DFT (r2SCAN) gives Dy3Ga3O12Sc2 (space group No. 142) a bulk elastic modulus of 164 GPa.
r²SCAN+rVV10 gives alpha-AgSO4 (space group C2/c) a cell volume per atom of 12.6 Å^3/atom.
r²SCAN+rVV10 predicts that Bi3IO4 (space group No. 13) has a crystallographic density D_x of 8.29 g/cm3, an energy above the convex hull of competing phases of 18 meV per atom and a cohesive energy per atom of 3.83 eV atom⁻¹.
r²SCAN+rVV10 predicts that As4CsGa (space group No. 62) has a cell volume per atom of 27.5 Å^3/atom.
DFT (r2SCAN) predicts that the (2 1 0) face of Al2BeN4Sn (space group No. 7) (remark: may be polar) has a specific surface energy of 2.07 J m⁻².
r²SCAN+rVV10 gives Ca4MgS3Te2 (space group No. 166) a crystallographic density D_x of 3.54 g/cm3, an energy above the convex hull of competing phases of 60 meV per atom and a cohesive energy per atom of 4.54 eV atom⁻¹.
DFT (r2SCAN) predicts that the (0 1 0) face of Cs4Cu2Ga2Mg2S3Se5 (space group No. 5) has a specific surface energy of 0.25 J m⁻².
PBEsol against the same mixture relaxed again predicts that As13Ho14Si4 (space group No. 164) (compare: mixture) has a formation energy with respect to competing phases (PBEsol) of 31 meV per atom.
r²SCAN+rVV10 gives AsBi (space group No. 155) (spin polarisation off) a theoretical band gap of 0.00 eV.
DFT (r2SCAN) predicts that W2CoIr3 (space group P21/m) has a cell volume per atom of 14.1 Å^3/atom.
DFT (r2SCAN) gives ordered Sr0.5Ca0.5Ir2 (space group No. 164) a net magnetization of 0.00 μB per atom.
DFT (r2SCAN) gives Mg2O6SbSc (space group No. 148) a net magnetization of 0.00 μB per atom.
hybrid DFT (HSE06) gives Ga2KNaO4 (space group No. 82) a cell volume per atom of 14.2 Å^3/atom.
DFT-PBEsol gives Hf2Sb (space group P4/nmm) a formation energy from the elements of -0.47 eV atom⁻¹.
DFT (r2SCAN) predicts that MgGeAs2 (space group I-42d) has a theoretical minimum direct band gap of 1.22 eV.
DFT (r2SCAN) gives NbO4Y (space group No. 13) a formation energy from the elements of -3.46 eV atom⁻¹.
hybrid DFT (HSE06) predicts that OsSSe (space group No. 198) has a theoretical band gap of 0.62 eV.
r²SCAN+rVV10 predicts that tetragonal OSn has a formation energy from the elements of -1.43 eV atom⁻¹. Measurements on it find a formation enthalpy of -280.7 kJ/mol (298 K).
r²SCAN+rVV10 gives the (1 1 0) face of O12Sr3Te2Zn3 (space group No. 230) an electron work function of 5.57 eV.
DFT (r2SCAN) predicts that the (0 0 1) face of AuMo8Na15O32 (space group No. 12) (terminated at a different atomic plane) has a specific surface energy of 0.56 J m⁻².
DFT (r2SCAN) gives AuGaMg (space group No. 189) a cell volume per atom of 17.7 Å^3/atom. When AuGaMg (P-62m) is measured, the volume is 17.62 Å³/atom (296 K, diffraction).
DFT (r2SCAN) gives Mg3N3Sc (space group No. 194) a cell volume per atom of 12.1 Å^3/atom.
DFT (r2SCAN) gives LiO2Sb (space group No. 15) a crystallographic density D_x of 4.16 g/cm3 and a cohesive energy per atom of 4.13 eV atom⁻¹.
DFT (r2SCAN) gives Ag5CuHg2Pd8 (space group No. 123) an E of 104 GPa.